HSE06 predicts that IrBa$_2$O$_4$ (I4/mmm, #139) ((001) biaxial strain, ε = +1%) has a mean atomic volume of 15 A^3/atom.
PBEsol predicts that ordered Mg$_{0.5}$Zn$_{0.5}$LaSn (Immm, #71) has a mean atomic volume of 27 A^3/atom.
PET-OMat-S (machine-learned potential) gives Ga$_3$Ag$_5$ (C2/m, #12) a mean atomic volume of 18 A^3/atom.
r2SCAN predicts that Ni$_7$Hf (P-6m2, #187) has a mean atomic volume of 12 A^3/atom.
r2SCAN predicts that AgBC$_4$N$_4$ (silver tetracyanoborate) (P-43m, #215) ((001) biaxial strain, ε = +1.6%) has a mean atomic volume of 19 A^3/atom.
r2SCAN gives Pt3ZnPbSb (P21/m) a mean atomic volume of 20 A^3/atom.
PBEsol gives Pb2Cd3SnTe6 (P3m1) a mean atomic volume of 30 A^3/atom.
OFR2 predicts that Mg$_3$PN$_3$ (P6$_3$/mmc, #194) has a mean atomic volume of 13 A^3/atom.
rSCAN gives CaAg (Pm-3m) a mean atomic volume of 25 A^3/atom. Experiment gives CaAg (Cmcm) a volume of 27.05 Å³/atom (diffraction).
r2SCAN predicts that Ca$_2$SbPO$_6$ (Cmcm, #63) has a mean atomic volume of 15 A^3/atom.
r²SCAN+D3(BJ) gives HfZrVTe6 (Cm) (spins alternating (010) planes) a mean atomic volume of 29 A^3/atom.
GFN1-xTB (tight binding) predicts that Si2C3 (Imma) (+1.6% biaxial strain in the (010) plane) has a mean atomic volume of 12 A^3/atom.